DFT (r2SCAN) predicts that MgAgSb (F-43m) has a mean atomic volume of 22.9 A^3/atom. When MgAgSb (I-4c2) is measured, the volume is 22.27 Å³/atom (diffraction).

DFT-PBEsol predicts that Al2 Mn1 (P6/mmm) (remark: not the ground state) has a mean atomic volume of 13.4 A^3/atom.

DFT (r2SCAN) predicts that Cd1 Ga2 Zr1 (P4/mmm) (P = 1.5 GPa) has a mean atomic volume of 18.0 A^3/atom.

rev-vdW-DF2 predicts that As1 B1 Ga1 N1 (P-6m2) (-2% isotropic strain within the (0001) plane) has a mean atomic volume of 15.7 A^3/atom.

PBEsol+D3(BJ) gives Rb2TeBr3Cl3 (Cm) a mean atomic volume of 28.7 A^3/atom.

MACE-MPA-0 (machine-learned potential) gives Ta4Nb3 (P6/mmm) a mean atomic volume of 18.8 A^3/atom.

optB88-vdW predicts that Hf1 Te6 Ti1 Zr1 (R3) has a mean atomic volume of 30.7 A^3/atom.

DFT (LDA) predicts that PdS (palladium monosulfide) (P4<sub>2</sub>/mmc) has a mean atomic volume of 17.9 A^3/atom. Measurements on PdS (P42/m) find a volume of 17.08 Å³/atom (diffraction).